In the lab, GaTe (C2/m) shows a band gap of 1.66 eV (monoclinic layered, photoluminescence).
Q: What does HSE06+D3(BJ) give for monoclinic GaTe (C2/m)?
A: The calculated largest Eg near the Fermi energy is 1.748 eV and the calculated HOMO-LUMO energy gap ΔEHL is 1.748 eV.

Q: What does r²SCAN give for a substitutional Mn impurity at the Cu site (Mn_Cu) in Al3CuAgPt (Pmm2) (sublattice concentration 1/4)?
A: The electronic density of states near the Fermi level (within about 0.4 eV) is 0.411 states/eV per atom, the electron spin polarization in an energy window around EF is -8.31 %, the net spin magnetisation per cell is 3.204 μ_B and the highest spin magnetic moment among all atomic sites is 3.614 μ_B.

Q: What does rev-vdW-DF2 give for LaPdSn (Pnma)?
A: The electronic density of states near the Fermi level (within about 0.4 eV) is 0.702 states/eV per atom.

Task: estimate the r2SCAN-L result for a substitutional Cd impurity at the Ag site (Cd_Ag) in AgC2N2H4S (P-1) (sublattice concentration 1/6).
Answer: net spin magnetisation per cell 0.999 μ_B and highest spin magnetic moment among all atomic sites 0.260 μ_B